Ti2Ir2BiSb [P-4m2, no. 115] by B3PW91 → calculated direct gap Eg,dir 2.025 eV
Ti2N2O [I4/mmm], on the lattice of Zr2N2O by hybrid DFT (HSE06) → calculated direct gap Eg,dir 2.144 eV
CsBaCO3F [P-6m2, no. 187] by SCAN+rVV10 → calculated direct gap Eg,dir 4.617 eV
MgZn2Te3 [Cmc21, no. 36] by hybrid DFT (HSE06) → calculated direct gap Eg,dir 2.499 eV
BaAuO2 [C2/m, no. 12] by TASK → calculated direct gap Eg,dir 1.925 eV
BaScSiF [P4/nmm, no. 129], -1.5% isotropic strain within the (100) plane by DFT (LDA) → calculated direct gap Eg,dir 0.377 eV
CsRbAl2S4 [C2, no. 5], under uniaxial strain of -1% in the [010] direction by MS0 → calculated direct gap Eg,dir 4.217 eV
Sr2Au2MgO2Se2 [I4/mmm, no. 139] by MN15 → calculated direct gap Eg,dir 2.546 eV
MgCl2 [I-42d, no. 122] by hybrid DFT (HSE06) → calculated direct gap Eg,dir 6.860 eV [expt.: MgCl2 (R-3m): band gap = 9.2 eV]
Mg2CdZn2Se5 [R3m, no. 160], +1.5% isotropic strain within the (0001) plane by hybrid DFT (HSE06) → calculated direct gap Eg,dir 2.190 eV
hexagonal ZnTe [P63mc, no. 186], under uniaxial strain of -0.75% in the [11-20] direction by r2SCAN0 → calculated direct gap Eg,dir 3.210 eV [expt.: ZnTe (P63mc): band gap = 2.3 eV (nanostructure, micro-photoluminescence of single nanowires at room temperature)]
SnSi7C8 [P-4m2, no. 115] by hybrid DFT (HSE06) → calculated direct gap Eg,dir 1.932 eV